Simulation summary

- rhombohedral Lu6WO12 (No. 148): DFT (PBEsol) static dielectric constant 24
- orthorhombic RbCsGaF5 (No. 47): r²SCAN+D4 static dielectric constant 6
- cubic NaAg3TiS4 (No. 215): DFT (PBEsol) static dielectric constant 8
- rhombohedral MgInAlO4 (No. 160): DFT (PBEsol) static dielectric constant 9
- monoclinic CuGa2S3Br (No. 8): DFT (PBEsol) (remark: doubtful) static dielectric constant 9
- orthorhombic SrSnS3 (No. 62), on the lattice of CaSnS3: DFT (PBEsol) (remark: doubtful) static dielectric constant 26
- tetragonal RbLiMgSe2 (No. 119): DFT (PBEsol) static dielectric constant 10
- monoclinic ordered Ba0.5Sr1.5SnS4 (No. 5): DFT (PBEsol) static dielectric constant 11
- alpha-quartz GeO2 (P3121), +1.6% uniaxial strain along [1-100]: r2SCAN meta-GGA static dielectric constant 6; vs observed: unstrained GeO2 (P42/mnm): static permittivity = 14.5 (single crystal, in the basal plane, infrared reflectance)
- monoclinic Y2SiGeO7 (No. 11): DFT (PBEsol) static dielectric constant 10
- rhombohedral RbTlBa2Br6 (No. 146), on the lattice of KTlBa2Br6: DFT (PBEsol) static dielectric constant 7
- rhombohedral ZnSiN2 (No. 166): DFT (PBEsol) static dielectric constant 43